DFT results

hafnium selenide (HfSe2), Bi-for-Hf substitution (Bi_Hf) in a sheet, 1-in-12 replacement; SevenNet-0 (machine-learned potential); energy of substitution: 3.29 eV
Ti2TaSi3C6 in P3m1, Bi-for-Ti substitution (Bi_Ti) (site 2 of 2), 1-in-6 replacement; PBEsol; unit-cell parameter a: 3.195 Å; c: 16.30 Å; doped-site bond distance d_avg, averaged over the 4 nearest neighbours: 2.286 Å; volume change per atom: 2.312 %
Nb4C3N in Fmm2, neutral N-on-C antisite (site 1 of 2), 24-atom cell; PBE; near-Fermi-level density of states (DOS, window half-width ≈ 0.4 eV): 0.614 states/eV per atom
Na2SiO3 in Cmc21, P substituting for O (4-fold site), 1 in 18; LDA; energy of substitution: 7.74 eV
sodium lanthanum telluride (NaLaTe2) in R-3m, (10-10) surface, 7.9 Å thick; SCAN; ionization potential (IP): 5.47 eV
MgZnSe2 in Cm; PBE; average volume per atom: 25.2 Å^3/atom
(100) MnSeO3 surface in Pnma, 12.0 Å thick; MS2 (remark: not the ground state; doubtful: it includes the strain energy of another functional's geometry); surface formation energy: 0.50 J/m²
intermetallic PdNiZn2 in Pmmm, Au-for-Pd substitution (Au_Pd), 1-in-8 replacement; PBE; unit-cell parameter a: 2.823 Å; b-axis lattice constant: 3.362 Å; c: 5.643 Å; doped-site bond distance d_avg, averaged over the 12 nearest neighbours: 2.737 Å; volume change per atom: 0.808 %
SnBiSbTe4 in R3m, sheet, 1 layer; HSE06 (remark: doubtful); ionization potential (IP): 5.13 eV
ordered CaSe0.5S0.5 in P4/mmm; vdW-DF-cx; theoretical bandgap energy: 2.24 eV
(11-20) wurtzite GaSb surface, 8.6 Å thick; PBE (remark: doubtful: it includes the strain energy of another functional's geometry); surface formation energy: 0.40 J/m²
FeVSi2 in P21, (100) surface, 9.1 Å film; PBEsol (remark: doubtful); surface formation energy: 2.62 J/m²
Tl3AsSe3 in R3m; PBEsol; average volume per atom: 27.8 Å^3/atom [observed: volume 28.50 Å³/atom (diffraction)]
VIr3 in Pm-3m, (111) surface, 4.4 Å film; rev-vdW-DF2; WF: 5.30 eV
zinc gallium aluminum oxide (Zn2GaAl3O8) in R-3m, neutral Zn on the Al site (Zn_Al), 28-atom supercell; r²SCAN+D3(BJ); net μ_spin per cell: 1 Bohr magnetons; maximum spin magnetic moment on a single atom: 0.121 Bohr magnetons
tungsten molybdenum silicide (W2MoSi6) in C222; PBE; unit-cell parameter a: 4.616 Å; b-axis lattice constant: 8.005 Å; c: 6.637 Å; density ρ: 8.561 g/cm3; mean nearest-neighbor separation: 2.574 Å; minimum atomic pair distance r_min: 2.567 Å
vanadium tantalum niobium carbide (VTaNbC3) in P3m1, neutral Ta on the Nb site (Ta_Nb), pure-element reservoirs, 24-atom supercell; MS2 (remark: doubtful: it includes the strain energy of another functional's geometry); formation enthalpy: -0.06 eV
AlIn3P3Sb in Aem2; PBEsol; density ρ: 4.697 g/cm3; mean nearest-neighbor separation: 2.475 Å; unit-cell parameter a: 8.407 Å; b-axis lattice constant: 8.352 Å; c: 11.81 Å; average bond length from Sb to its 4 closest atoms: 2.724 Å
hafnium zirconium titanium oxide (Hf2ZrTiO8) in C222; PBEsol; average volume per atom: 13.4 Å^3/atom
Ga4TeSe2S in P3m1; PBE+D3(BJ); unit-cell parameter a: 3.824 Å; c: 15.91 Å
lanthanum boride (LaB6) in Pm-3m, Al-for-B substitution (Al_B), 1-in-24 replacement; PBE+D4; near-Fermi-level density of states (DOS, window half-width ≈ 0.4 eV): 0.138 states/eV per atom
nickel silicide (NiSi) in Pmmn, (010) surface, 4.9 Å thick; AM05; WF: 4.44 eV [observed: NiSi (Pnma): work function 4.82 eV]
palladium silicide (Pd2Si) in P31m; PBEsol; unit-cell parameter a: 6.460 Å; c: 3.457 Å
vanadium ruthenium oxide (VRuO4) in P21/c; LDA (remark: without LO-TO splitting); highest phonon wavenumber at q = 0 (without LO–TO splitting): 646 cm⁻¹